Within SevenNet-0 (machine-learned potential), TiNbSi4 [P2_1/m, #11] (remark: without LO-TO splitting) is found to have a highest optical phonon frequency at Γ of 349 1/cm.
Within SevenNet-0 (machine-learned potential), CoNi2Cu [Pmm2, #25] (remark: without LO-TO splitting) is found to have a highest optical phonon frequency at Γ of 246 1/cm.
KAgIn2Se2 [P-3m1, #164] was studied in PBE (remark: without LO-TO splitting), where its highest optical phonon frequency at Γ equals 186 1/cm.
Within PBEsol, Li4BaP2 [I4_1/amd, #141] (remark: without LO-TO splitting) is found to have a highest optical phonon frequency at Γ of 599 1/cm.
Within PBE+D3, LiSbSe2 [P4/nmm] (remark: without LO-TO splitting) is found to have a highest optical phonon frequency at Γ of 251 1/cm.
ordered Ta0.5Nb0.5C [P-6m2, #187] was studied in PBEsol (remark: without LO-TO splitting), where its highest optical phonon frequency at Γ equals 693 1/cm.
Within MACE-MPA-0 (machine-learned potential), PtPdGe2 [Pmn21] (remark: without LO-TO splitting) is found to have a highest optical phonon frequency at Γ of 216 1/cm.
ordered Ga0.5Al0.5As0.5Sb0.5 [R3m, #160] was studied in PET-OMat-S (machine-learned potential) (remark: without LO-TO splitting), where its highest optical phonon frequency at Γ equals 313 1/cm.
ScInN2 [P3m1] was studied in PBEsol (remark: without LO-TO splitting), where its highest optical phonon frequency at Γ equals 560 1/cm.
VPtNi [Imm2, #44] was studied in SevenNet-0 (machine-learned potential) (remark: without LO-TO splitting), where its highest optical phonon frequency at Γ equals 217 1/cm.
Within PET-OMAD-S (machine-learned potential), ordered CuCl0.5I0.5 [Pmc2_1, #26] (remark: without LO-TO splitting) is found to have a highest optical phonon frequency at Γ of 231 1/cm.
Within SevenNet-l3i5 (machine-learned potential), PtPdGeSi [Pmn2_1, #31] (remark: without LO-TO splitting) is found to have a highest optical phonon frequency at Γ of 359 1/cm.
Within PBE, yttrium tantalate [P2_1/c, #14] (remark: without LO-TO splitting) is found to have a highest optical phonon frequency at Γ of 839 1/cm. In experiments on YTaO4 (M fergusonite (monoclinic)), the highest zone-centre phonon is 825 cm⁻¹ (Raman-active modes only, Raman spectroscopy).
CuGaSeTe [Cc, #9] was studied in PET-OMAD-S (machine-learned potential) (remark: without LO-TO splitting), where its highest optical phonon frequency at Γ equals 228 1/cm.
Within MACE-MPA-0+D3(BJ) (machine-learned potential), BiSbSe2Te [R3m, #160] (remark: without LO-TO splitting) is found to have a highest optical phonon frequency at Γ of 189 1/cm. Measurements on it find a highest zone-centre phonon of 186.6 cm⁻¹ (5 K, polarised Raman scattering).
Within SevenNet-0 (machine-learned potential), InScZnO4 [R3m, #160] (remark: without LO-TO splitting) is found to have a highest optical phonon frequency at Γ of 585 1/cm.
Within PBEsol, HfMoN2 [P-6m2, #187] (remark: without LO-TO splitting) is found to have a highest optical phonon frequency at Γ of 552 1/cm.
Within PBEsol, TiTaGe2 [Amm2, #38] (remark: without LO-TO splitting) is found to have a highest optical phonon frequency at Γ of 313 1/cm.
Within PBE, Te5Se [P2] (remark: without LO-TO splitting) is found to have a highest optical phonon frequency at Γ of 163 1/cm.
Within r²SCAN, ordered Zr0.5Ti0.5Si [Pmn2_1, #31] (remark: without LO-TO splitting) is found to have a highest optical phonon frequency at Γ of 431 1/cm.
RuNiSi2 [P2_1, #4] was studied in MACE-MPA-0+D3(BJ) (machine-learned potential) (remark: without LO-TO splitting), where its highest optical phonon frequency at Γ equals 403 1/cm.
Within PBEsol, Al5P2As3 [I-4m2] (remark: without LO-TO splitting) is found to have a highest optical phonon frequency at Γ of 440 1/cm.
Within MACE-MPA-0 (machine-learned potential), PbGeCSi [P3m1, #156] (remark: without LO-TO splitting) is found to have a highest optical phonon frequency at Γ of 567 1/cm.
Ir4Pd [C2/m, #12] was studied in PET-OMat-S (machine-learned potential) (remark: without LO-TO splitting), where its highest optical phonon frequency at Γ equals 200 1/cm.
Within PET-OMat-S+D3(BJ) (machine-learned potential), Hf3S5Se [Cm] (remark: without LO-TO splitting) is found to have a highest optical phonon frequency at Γ of 329 1/cm.
ordered InP0.5Sb0.5 [P3m1, #156] was studied in PET-OMat-S (machine-learned potential) (remark: without LO-TO splitting), where its highest optical phonon frequency at Γ equals 275 1/cm.
Within PBEsol, InGa2B2P5 [I-4m2] (remark: without LO-TO splitting) is found to have a highest optical phonon frequency at Γ of 645 1/cm.
ScZrGa2Ge2 [Amm2] was studied in PBEsol (remark: without LO-TO splitting), where its highest optical phonon frequency at Γ equals 281 1/cm.
Within PET-OMat-S (machine-learned potential), TiNiGe2 [Pmn2_1, #31] (remark: without LO-TO splitting) is found to have a highest optical phonon frequency at Γ of 295 1/cm.
ordered Mg0.5Cd0.5Cl2 [C2/m, #12] was studied in PBE+D3(BJ) (remark: without LO-TO splitting), where its highest optical phonon frequency at Γ equals 297 1/cm.
Within MACE-MPA-0+D3(BJ) (machine-learned potential), BiNbO4 [P2/c] (remark: without LO-TO splitting) is found to have a highest optical phonon frequency at Γ of 733 1/cm. Experimentally, BiNbO4 (Pnna) has a highest zone-centre phonon of 894 cm⁻¹ (powder, Raman scattering at room temperature).
In2AlAs2Sb [Imm2, #44] was studied in PBEsol (remark: without LO-TO splitting), where its highest optical phonon frequency at Γ equals 327 1/cm.